thorium oxysulfide in P4/nmm / HSE / calculated smallest valence-to-conduction band gap at the same k-point 2.071 eV [observed: optical gap 2.22 eV (at an unstated temperature, by optical absorption, on a single crystal)]
ScAlN2 in I41/amd / GGA-PBE / calculated smallest valence-to-conduction band gap at the same k-point 1.004 eV
alpha-NaFeO2-type SrHfN2 in R-3m, (11-20) surface plane, 9.9 Å film / HSE06@PBE / calculated smallest valence-to-conduction band gap at the same k-point 1.713 eV
HgZnTe2 in R3m, (11-20) surface plane, 4.5 Å film / revPBE / calculated smallest valence-to-conduction band gap at the same k-point 2.012 eV
Cd4S3Se in Cm, (010) surface, 6.4 Å film / PBE0@PBE / calculated smallest valence-to-conduction band gap at the same k-point 3.485 eV
SrSbBr in Fdd2, (100) surface plane, 3.7 Å film / PBE0@PBE (remark: doubtful: the cells may differ in a second way, such as a distortion that only some of them made, so their differences needn't come from the stated change) / calculated smallest valence-to-conduction band gap at the same k-point 2.945 eV
SnGeS2Se2 in Pm / HSE06@PBE / calculated smallest valence-to-conduction band gap at the same k-point 0.960 eV
TiSnS4 in Imma, (110) surface, 12.5 Å film / RPBE / calculated smallest valence-to-conduction band gap at the same k-point 0.635 eV
lithium hydroxide in P4/nmm / HSE06@PBE / calculated smallest valence-to-conduction band gap at the same k-point 5.964 eV
Pb5Se3Te2 in C2/m / GGA-PBE / calculated smallest valence-to-conduction band gap at the same k-point 0.440 eV
SnSi2 in P-3m1, (11-20) surface plane, 4.1 Å film, hydrogen-capped / HSE / calculated smallest valence-to-conduction band gap at the same k-point 2.686 eV
α-sodium disulfide, (10-10) surface plane, 11.1 Å film / HSE / calculated smallest valence-to-conduction band gap at the same k-point 2.252 eV
Ga2Al3As5, (100) film, about 8 Å thick ({110} on the underlying cubic axes), with P for the outermost As / PBE0@PBE / calculated smallest valence-to-conduction band gap at the same k-point 2.577 eV
ZrGeO4 in I-4m2 / HSE06@PBE / calculated smallest valence-to-conduction band gap at the same k-point 4.742 eV
CdZnS2 in R3m, (11-20) surface plane, 7.9 Å film / GGA-PBEsol / calculated smallest valence-to-conduction band gap at the same k-point 1.966 eV
alpha-mercurous molybdate in C2/c, 2D slab, 1 layer / r²SCAN / calculated smallest valence-to-conduction band gap at the same k-point 2.818 eV